Formula & Space group & Case & expt. & Theory & Remark & Result \\
\hline
ordered Hf$_{0.75}$Zr$_{0.25}$O$_2$ & Amm2, #38 & - & - & GLLB-SC & - & computed smallest direct gap 7.774 eV \\
wurtzite InN & P63mc & - & C12 = 104 GPa (298 K); InN (P63mc): C11 = 225 GPa (film, grazing-incidence inelastic x-ray scattering), C13 = 108 GPa (film, grazing-incidence inelastic x-ray scattering), C33 = 265 GPa (film, grazing-incidence inelastic x-ray scattering) & PET-MAD-S 1.6+D3(BJ) (machine-learned potential) & - & shear modulus (Hill average) 54.16 GPa; Young's modulus (Hill average) 144.2 GPa; elastic constant C11 223.6 GPa; elastic constant C12 115.7 GPa; elastic constant C13 95.16 GPa; elastic constant C33 226.5 GPa \\
LiNiP2O7 & C2 & +1.6% biaxial strain in the (100) plane, other dimensions held & - & r2SCAN & - & computed band gap 0.00 eV \\
TaSbSe$_5$ & I4mm, #107 & - & - & PBEsol & - & density of states within about 0.2 eV of the Fermi level 0.428 states/eV per atom \\
Ti2WCN2 & Imm2 & - & - & PBE & - & density of states within about 0.2 eV of the Fermi level 0.407 states/eV per atom \\
PbMn$_3$O$_7$ & P2$_1$/m, #11 & - & - & PBE+U & - & magnetic moment 0.82 μB/atom \\
Pt$_3$N & P6$_3$22, #182 & - & - & r2SCAN & - & volume 13.8 Å³/atom \\
Cu$_3$Ti$_4$O$_{12}$ & Im$\bar{3}$, #204 & - & - & r²SCAN+rVV10 & doubtful: it includes the strain energy of another functional's geometry & formation energy -2.36 eV/atom \\
zinc-blende CdSe & F-43m & +1% uniaxial strain along [110] & unstrained CdSe (P63mc): volume = 28.05 Å³/atom (diffraction) & bond-order (force field) & - & volume 27.7 Å³/atom \\
NiAs-type molybdenum mononitride & - & +4.5% biaxial strain parallel to (0001), zero out-of-plane strain & unstrained MoN (hexagonal, ordered, P63mc): band gap = 0 eV (a metal, no gap) & vdW-DF-cx & - & computed band gap 0.00 eV \\
Cu$_6$TeSe$_5$ & P3m1, #156 & under biaxial strain of -2% in the (0001) plane & - & LDA & - & computed band gap 0.00 eV \\
Al3PAsSb & P3m1 & - & - & PBEsol & - & hole mass (harmonic mean over directions) 0.245 m_e \\
Li$_3$In$_2$Bi$_2$ & C2/m, #12 & - & - & vdW-DF & - & formation energy -0.22 eV/atom \\
SrZnMnF$_7$ & C2, #5 & - & - & r2SCAN & - & largest spin moment on one atom 3.750 μB \\
Si$_3$C & P2$_1$/m, #11 & - & - & MS2 & - & computed band gap 0.00 eV \\
RbPb$_2$I$_5$ & I4/mcm, #140 & - & - & PBEsol+D3 & doubtful & electron effective mass 0.36 m_e \\
TaWCrC & P3m1 & - & - & LDA & - & density 14.19 g/cm³; mean distance to the nearest neighbour 2.251 Å; lattice constant a 2.972 Å; lattice constant c 26.24 Å \\
strontium titanium trioxide & R3m, #160 & - & SrTiO3 (Pm-3m): volume = 11.91 Å³/atom (diffraction) & SevenNet-l3i5 (machine-learned potential) & - & volume 12.4 Å³/atom \\
MgTi$_2$O$_4$ & Fd$\bar{3}$m, #227 & under biaxial strain of -1.6% in the (001) plane & - & PBEsol & - & computed band gap 0.00 eV \\
Fe$_4$Ni & C2/m, #12 & +3% biaxial strain parallel to (100), zero out-of-plane strain & - & PET-OMat-S (machine-learned potential) & - & energy relative to the unstrained cell 22.16 meV/atom; mean in-plane stress, positive in tension 10.01 GPa \\
aluminium monoselenide & - & freestanding sheet, ε = +1.5% along the shortest lattice translation, zero transverse strain & - & GLLB-SC & - & electron effective mass 0.36 m_e \\
ordered Hg$_{0.5}$Zn$_{0.5}$Se & P6$_3$mc, #186 & - & - & SevenNet-l3i5+D3(BJ) (machine-learned potential) & - & volume 26.0 Å³/atom \\
RuRhAl$_2$ & Pm, #6 & - & - & PET-MAD-S 1.6 (machine-learned potential) & - & volume 13.3 Å³/atom \\
Dy2Co7In16 & Cmmm & - & - & PBE & - & lattice constant a 12.00 Å; lattice constant b 19.72 Å; lattice constant c 4.300 Å \\